## CrCo₂Zn intermetallic (space group P4/mmm)
DFT-r2SCAN results
magnitude of the Co quadrupole coupling constant: 24.9 MHz
highest zero-field quadrupole resonance frequency of the Co nuclei: 4.90 MHz
electric field gradient Vzz at Zn: -0.96 ×10²¹ V/m²
(Vxx − Vyy)/Vzz at the Zn site: 0.14
magnitude of the Zn quadrupole coupling constant: 2.83 MHz
highest zero-field quadrupole resonance frequency of the Zn nuclei: 0.845 MHz

## Ca₃Pd₃Al intermetallic (space group Cmcm)
DFT-r2SCAN results
electronic DOS at the Fermi energy: 0.45 per eV per atom

## YInSnBr6 (space group P312)
r²SCAN+rVV10 results
minimum Y–Br interatomic distance: 2.80 angstrom
minimum Sn–Br interatomic distance: 2.96 angstrom
minimum In–Br interatomic distance: 3.24 angstrom

## Hg₄SSe₂Te (space group I4̄2m)
r²SCAN+rVV10 results
electric field gradient Vzz at Te: -2.99 ×10²¹ V/m²
(Vxx − Vyy)/Vzz at the Te site: 0.00
electric field gradient Vzz at Se: -1.14 ×10²¹ V/m²
(Vxx − Vyy)/Vzz at the Se site: 0.00
electric field gradient Vzz at S: 1.96 ×10²¹ V/m²
(Vxx − Vyy)/Vzz at the S site: 0.00

## praseodymium neodymium plutonium nitride Pr₂Nd₃PuN₆ (space group C2/m)
DFT-r2SCAN results
remark: 4f levels left out
calculated band gap including spin-orbit coupling: 0.00 eV

## calcium lanthanum telluride CaLa₅Te₈ (space group I4̄)
r²SCAN+rVV10 results
elastic stiffness C16: 1.0 GPa

## Zr₂TaIn intermetallic (space group P4/mmm)
DFT-r2SCAN results
real permittivity ε′ at 633 nm: 6.1
ε2 at 633 nm: 19

## C₁₀H₁₀F₂N₆O₆ (space group P2₁/c)
r²SCAN+rVV10 results
me*: 7.30 m₀

## Mo₂NbS₂Se₄ (space group R3m)
r²SCAN+rVV10 results
d(log moment)/d(log volume): 1.22
bulk modulus (K): 39.4 GPa

## ZnAs (zinc monoarsenide) (space group Imm2)
DFT-r2SCAN results
cell volume per atom: 20.4 Å³ per atom
measured: ZnAs (Pbca): volume = 19.46 Å³/atom (100 K, diffraction)

## Ca₃Cl₂Fe₂O₅ (space group I4/mmm)
r²SCAN+U+rVV10 shifted to the HSE06 gap results
no(589 nm): 2.09
nc(589 nm): 2.03

## C2H8N4O4S2 (space group P-1)
DFT-HSE06 results
calculated electronic band gap: 4.01 eV

## Mg₈PtBi₂ intermetallic (space group C2/m)
DFT-r2SCAN results
Pt 5d orbital occupancy per atom: 9.5
band center ε_5d − EF of occupied Pt states: -3.44 eV
Bi 6s orbital occupancy per atom: 1.9
band center ε_6s − EF of occupied Bi states: -11.22 eV
Bi 6p orbital occupancy per atom: 4.8
band center ε_6p − EF of occupied Bi states: -2.70 eV

## VRuPt₂ intermetallic (space group P4/mmm)
DFT-r2SCAN results
cell volume per atom: 14.2 Å³ per atom

## barium magnesium platinum silicide BaMgPt₂Si₂ (space group P3̄m1)
DFT-r2SCAN results
cell volume per atom: 20.5 Å³ per atom

## Ba2Zn3AlGe4 (space group P-4m2)
DFT-r2SCAN results
electric field gradient Vzz at Ba: 3.44 ×10²¹ V/m²
(Vxx − Vyy)/Vzz at the Ba site: 0.36
magnitude of the Ba quadrupole coupling constant: 19.6 MHz
highest zero-field quadrupole resonance frequency of the Ba nuclei: 10.0 MHz
electric field gradient Vzz at Al: -1.00 ×10²¹ V/m²
(Vxx − Vyy)/Vzz at the Al site: 0.00

## potassium beryllium hydride KBeH₃ (space group P2₁/c)
DFT-r2SCAN results
c-axis hole mass mh,c: 0.74 m₀
hole effective mass along the b axis: 1.6 m₀
effective hole mass mh along the reciprocal axis a*: 2.0 m₀

## SrFe3Si2 (space group P63/mmc)
r²SCAN + spin-orbit coupling results
spin magnetization: 0.71 T

## Ca₂Ag₃Zn₄In intermetallic (space group P4̄m2)
DFT-r2SCAN results
CIE L*: 92
CIELAB red-green coordinate a*: -1
CIE 1976 b* coordinate: 9
CIELAB chroma C*: 9

## BaCuAg intermetallic (space group I4̄m2)
DFT-r2SCAN results
cell volume per atom: 27.3 Å³ per atom

## HfTiMn₂ intermetallic (space group P4/mmm)
DFT-r2SCAN results
cell volume per atom: 16.3 Å³ per atom

## KCuCrCl6 (space group C2)
r²SCAN+U+rVV10 results
electric field gradient Vzz at K: -1.36 ×10²¹ V/m²
(Vxx − Vyy)/Vzz at the K site: 0.03
magnitude of the K quadrupole coupling constant: 1.98 MHz
highest zero-field quadrupole resonance frequency of the K nuclei: 0.989 MHz
electric field gradient Vzz at Cu: -18.7 ×10²¹ V/m²
(Vxx − Vyy)/Vzz at the Cu site: 0.02

## vanadium molybdenum germanide V₆MoGe (space group Cmmm)
DFT-r2SCAN results
CIE L*: 78
CIELAB red-green coordinate a*: 1
CIE 1976 b* coordinate: 0.00
CIELAB chroma C*: 1

## cesium rubidium fluoride CsRb₂F₃ (space group Immm)
DFT-r2SCAN results
hole effective mass along the b axis: 0.65 m₀

## BaAlPbH (space group P3m1)
r²SCAN+rVV10 shifted to the HSE06 gap results
no(589 nm): 5.34
nc(589 nm): 4.21

## Sc3Pd2AuIn3 (space group P-62m)
DFT-r2SCAN results
compression modulus: 105 GPa

## hafnium copper oxide Hf₃CuO (space group Cmcm)
DFT-r2SCAN results
formation enthalpy: -1.21 eV per atom

## LaAg2Ga2 (space group I4/mmm)
DFT-r2SCAN results
plasma frequency ωp: 5.39 eV
square root of the mean-square Fermi velocity: 7.02 ×10⁵ m/s
ρ0λ product: 12.9 ×10⁻¹⁶ Ω m²
minimum plasma energy ħω_p: 4.94 eV
Drude plasma energy (maximum over directions): 6.21 eV
product of bulk resistivity and mean free path (ρ0λ) along the optimal axis: 10.1 ×10⁻¹⁶ Ω m²

## MgHfIr₂ intermetallic (space group P4/mmm)
DFT-r2SCAN results
orbital-resolved DOS at EF for Hf 5d (eV⁻¹ per Hf atom): 0.073
orbital-resolved DOS at EF for Ir 5d (eV⁻¹ per Ir atom): 0.082

## strontium nickel iridium silicide Sr₂NiIr₃Si₄ (space group P4̄m2)
DFT-r2SCAN results
magnetization: 0.026 T
degree of spin polarisation at the Fermi energy: 0.0 %

## Sc₂ZnGa₉ intermetallic (space group P4/mmm)
DFT-r2SCAN results
ħω_p (intraband, unscreened): 6.20 eV
minimum unscreened ħω_p over polarizations: 5.75 eV
lowest volume plasmon energy Ep: 14.31 eV
plasmonic figure of merit −ε′/ε″ at 633 nm: 0.83
fraction of incident sunlight absorbed by an opaque specimen: 22 %
luminous transmittance of a 10 nm thick film: 10 %

## sodium lithium zirconium sulfide NaLi₃Zr₂S₆ (space group C2/m)
r²SCAN shifted to the HSE06 gap results
RI (long-wavelength limit): 2.51
electronic part of the relative permittivity (εel): 6.29
index of refraction n for 589 nm light: 2.75
double refraction at long wavelengths: 0.188
birefringence at 589 nm: 0.318
energy at which direct absorption first reaches 1 per micrometre: 2.40 eV